Calculated properties

According to r²SCAN, a Zn dopant on an In site (ZnIn) (6-fold site) in indium sulfide (In3S4) (I41/amd) (1 out of 12) (remark: doubtful: the k-mesh, or the interpolation on it, may be too coarse) has an a of 7.749 angstrom and a c of 10.96 angstrom.

According to r²SCAN, Ca2Zn11CuGe4 (I4/mmm) has a mass per unit volume of 6.391 g/cm3, an average distance from each atom to its closest neighbor of 2.640 angstrom, an a of 5.708 angstrom, a c of 18.40 angstrom, a mean Cu–neighbor distance (6 nearest neighbors) of 2.630 angstrom and a mean Zn–neighbor distance (6 nearest neighbors) of 2.643 angstrom.

At the r²SCAN level, a Sb dopant on a Mo site (SbMo) (5-fold site) in TlMo2O2Cl7 (P-1) (1 out of 8) shows a cell spin magnetic moment of 6.999 μ_B and a highest spin magnetic moment among all atomic sites of 0.871 μ_B.

Experimentally, KTaO3 (Pm-3m) has a volume of 12.69 Å³/atom (298 K, diffraction). At the LDA level, potassium tantalum oxide (KTaO3) (P4mm) shows a volume per atom of 12 Å³/atom.